First-principles data

| formula | space group | case | method | remark | result | lab value |
|---|---|---|---|---|---|---|
| α-silver gallium oxide | R-3m | +2% uniaxial strain along [11-20], other dimensions held | GGA-PBEsol | without LO-TO splitting | top zone-centre optical mode 640 1/cm | unstrained AgGaO2 (3-layer polytype, R-3m): highest zone-centre phonon = 674 cm⁻¹ (powder, Raman) |
| Ca2HfVN4 | P2/m | - | r²SCAN | doubtful: a missing or small moment may come from starting with too little spin, or none | theoretical density 6.383 g/cm3; average nearest-neighbor distance 2.197 Å; length of lattice vector a 5.458 Å; length of lattice vector b 3.170 Å; c 5.786 Å; mean distance between the vanadium site and the 6 closest atoms 2.122 Å | - |
| Mg2Hg4Se5S | Cm | -0.75% biaxial strain in the (100) plane | GGA-PBEsol | - | elastic strain energy 0.625 meV/atom; average of the two in-plane principal stresses (tension taken as positive) -0.488 GPa | - |
| Hf2ZrMoSi2 | Fmm2 | - | GGA-PBEsol | - | lowest zone-center optical phonon frequency (negative if imaginary) 112.0 1/cm; electron-phonon mass enhancement parameter λ 0.441; mean free path of electrons at 300 K 3.966 nm | - |
| La2CuAl3 | Cm | - | r²SCAN+SOC | - | volume 22.7 A^3/atom | - |
| Pt2Te2SeS | Pm | - | r²SCAN+SOC | - | DOS within ~0.2 eV of EF 0.245 states/eV per atom | - |
| Mg2Zr2Au2AgZn | P-4m2 | - | GGA-PBEsol | - | DOS within ~0.2 eV of EF 0.288 states/eV per atom; GH 42.95 GPa; Young's modulus (Voigt–Reuss–Hill average) 114.6 GPa; C11 191.1 GPa; C12 52.19 GPa; C13 101.9 GPa | - |
| AgRhCuSi | F-43m | - | LDA (VWN) | - | DOS within ~0.2 eV of EF 0.469 states/eV per atom; ⟨vF⟩ 7.046 10⁵ m/s | - |
| 2H-YCuO2 | - | at 5 GPa | PBE0 | - | calculated energy band gap 4.87 eV | YCuO2 (phase not stated) at ambient pressure: optical gap = 3.5 eV |
| PdO2 | P-3m1 | - | LDA+U | doubtful: it relaxed to a cell whose proportions differ from the given one's by over 8% | K0 111 GPa | - |
| MgCdNb2S7 | C2 | - | r²SCAN | - | ΔEf -0.96 eV atom⁻¹ | - |
| AuB4 | R-3m | - | HISS+SOC | - | volume 8.5 A^3/atom | - |